Calculated properties

When Fe2InSc6 (space group Immm) is calculated with DFT (r2SCAN), the net magnetic moment is 0.15 μB/atom.
We ran DFT (r2SCAN) on FeO6SbZr (space group P312) and found that its shear modulus is 102 GPa and its Young's modulus is 262 GPa.
We ran DFT (r2SCAN) on AuGeY (space group P63mc) and found that its volume is 20.9 Å³/atom. When AuGeY (P63mc) is measured, the volume is 20.52 Å³/atom (diffraction).
When As16Te3 (space group R-3m) is calculated with r2SCAN+rVV10, the net magnetic moment is 0.00 μB/atom.
When rubidium hexatitanate (space group C2/m) is calculated with r2SCANh, the calculated band gap is 4.07 eV.
When the (102) face of Be2CuGaSe4 (space group I-42m) is calculated with DFT (r2SCAN), the ionization energy is 5.22 eV.
When Cu4HfSe4 (space group I-42m) is calculated with DFT (r2SCAN), the volume is 20.7 Å³/atom.
When AlInO3 (space group P63/mmc) is calculated with DFT (r2SCAN), the lattice thermal conductivity in its best direction at 300 K by the Boltzmann equation in r2SCAN is 30.20 W/(m K).